{"formula": "C1 Ti1 V1 W1", "sg": "#160", "xc": "PET-MAD-S 1.6 (machine-learned potential)", "formation energy from the elements [eV atom⁻¹]": -0.29}
{"formula": "ordered Ga0.5Al0.5Sb", "sg": "#115", "xc": "PBE", "θD from the mean sound velocity [K]": 264.2}
{"formula": "Fe1 Ni1 O3", "sg": "#148", "xc": "r2SCAN", "magnetic moment per atom [μ_B/atom]": 0.40}
{"formula": "La1 Rh2", "sg": "#227", "case": "on the lattice of YRh2", "xc": "PBEsol", "nearest-neighbor distance averaged over all atoms [Å]": 2.783, "⟨d⟩ from the La site to its 16 NNs [Å]": 3.120}
{"formula": "B1 N5 Sc4", "sg": "#12", "xc": "r2SCAN+rVV10", "V/N [A^3/atom]": 10.4}
{"formula": "Ca1 Ni2", "sg": "#227", "case": "on the lattice of CaPd2", "xc": "PBE", "calculated E_gap [eV]": 0.00}
{"formula": "M'-yttrium tantalate", "case": "at 5 GPa", "xc": "SevenNet-0+D3(BJ) (machine-learned potential)", "V/N [A^3/atom]": 12.0, "expt.": "YTaO4 (P2/c) at ambient pressure: volume = 12.25 Å³/atom (diffraction)"}
{"formula": "chalcopyrite copper gallium diselenide", "sg": "#122", "xc": "r2SCAN", "V/N [A^3/atom]": 21.8, "expt.": "volume = 21.76 Å³/atom (293 K, diffraction)"}
{"formula": "β-gallium oxide", "sg": "#12", "xc": "HSE06@PBE", "calculated direct band gap [eV]": 3.675, "expt.": "smallest direct gap = 4.76 eV (β, monoclinic)"}
{"formula": "Cd3Hg3S5Se", "sg": "Cm", "xc": "Stillinger-Weber (force field)", "V/N [A^3/atom]": 25.5}
{"formula": "Mo1 Sn1 Te6 Ti1", "sg": "#8", "case": "-0.5% biaxial strain in the (001) plane", "xc": "rev-vdW-DF2", "calculated E_gap [eV]": 0.00}
{"formula": "ordered Hf0.5Ti0.5O2", "sg": "#11", "xc": "PBE", "remark": "doubtful", "harmonic mean of the directional hole effective masses [mₑ]": 1.923}
{"formula": "InAlNSb", "sg": "P3m1", "xc": "PBE+D3(BJ)", "remark": "without LO-TO splitting", "highest phonon wavenumber at q = 0 (without LO–TO splitting) [cm⁻¹]": 655}
{"formula": "ordered Sn0.5Ge0.5S0.25Se0.75", "sg": "#166", "xc": "PET-MAD-S 1.6 (machine-learned potential)", "elastic stiffness coefficient c44 [GPa]": 46.53, "Voigt-Reuss-Hill Poisson ratio ν_VRH": 0.265, "polycrystalline P-wave velocity [km s⁻¹]": 4.162, "vt (polycrystal) [km s⁻¹]": 2.355, "θD from the mean sound velocity [K]": 269.7}
{"formula": "Cd1 Pb1 Se2", "sg": "#166", "xc": "LDA", "elastic stiffness coefficient c44 [GPa]": 34.90, "Voigt-Reuss-Hill Poisson ratio ν_VRH": 0.315, "polycrystalline P-wave velocity [km s⁻¹]": 3.600, "vt (polycrystal) [km s⁻¹]": 1.871, "θD from the mean sound velocity [K]": 214.9}
{"formula": "Ba2 O5 Sb2", "sg": "#14", "case": "+2% biaxial strain in the (001) plane", "xc": "PBE", "V/N [A^3/atom]": 19.0}